When wurtzite magnesium selenide is calculated with G0W0 with the Wannier-Mott model (from r2SCAN) (remark: with the binding by the Wannier-Mott model), the theoretical optical energy gap from BSE on top of G0W0 is 4.47 eV and the lowest direct excitonic transition energy from G₀W₀ and the Bethe–Salpeter equation is 4.47 eV. In experiments on MgSe (zincblende, F-43m), the band gap is 4.0 eV.
When Ca3N2 (R-3c) is calculated with G0W0 with the Wannier-Mott model (from r2SCAN) (remark: with the binding by the Wannier-Mott model), the theoretical optical energy gap from BSE on top of G0W0 is 1.77 eV and the lowest direct excitonic transition energy from G₀W₀ and the Bethe–Salpeter equation is 1.84 eV. Measurements on Ca3N2 (α, anti-bixbyite, Ia-3) find a band gap of 1.55 eV.
We ran G0W0 with the Bethe-Salpeter equation (from r2SCAN) on TeO2 (P212121) (remark: estimated for the indirect exciton, with the direct one at 4.52 eV) and found that its theoretical optical energy gap from BSE on top of G0W0 is 4.39 eV. Experimentally, TeO2 (P43212) has a band gap of 3.69 eV (powder, 295 K, diffuse reflectance).
We ran G0W0 with the Bethe-Salpeter equation (from r2SCAN) on orthorhombic Zn2TaN3 (Cmc21) (remark: estimated for the indirect exciton, with the direct one at 3.51 eV) and found that its theoretical optical energy gap from BSE on top of G0W0 is 3.43 eV. In experiments on Zn2TaN3 (alloy, P63mc), the band gap is 2.4 eV (film, UV-Vis absorption).
When orthorhombic Mg2Cd3Se5 (Cmc21) is calculated with G0W0 with the Wannier-Mott model (from r2SCAN) (remark: with the binding by the Wannier-Mott model), the theoretical optical energy gap from BSE on top of G0W0 is 2.66 eV and the lowest direct excitonic transition energy from G₀W₀ and the Bethe–Salpeter equation is 2.66 eV.
When triclinic LaBN2 (P-1) is calculated with G0W0 with the Bethe-Salpeter equation (from r2SCAN) (remark: estimated for the indirect exciton, with the direct one at 3.58 eV), the theoretical optical energy gap from BSE on top of G0W0 is 3.36 eV.
We ran G0W0 with the Bethe-Salpeter equation (from r2SCAN) on ferroelectric lithium tantalate and found that its theoretical optical energy gap from BSE on top of G0W0 is 5.31 eV, its lowest direct excitonic transition energy from G₀W₀ and the Bethe–Salpeter equation is 5.34 eV and its theoretical Eb of the optical-gap exciton is 0.65 eV. As measured, LiTaO3 (R3c) has a band gap of 4.5 eV (UV absorption edge).
When chalcopyrite CuBS2 is calculated with G0W0 with the Wannier-Mott model (from r2SCAN) (remark: with the binding by the Wannier-Mott model), the theoretical optical energy gap from BSE on top of G0W0 is 2.50 eV and the lowest direct excitonic transition energy from G₀W₀ and the Bethe–Salpeter equation is 2.50 eV. In the lab, it shows a band gap of 3.61 eV (powder, UV-Vis diffuse reflectance).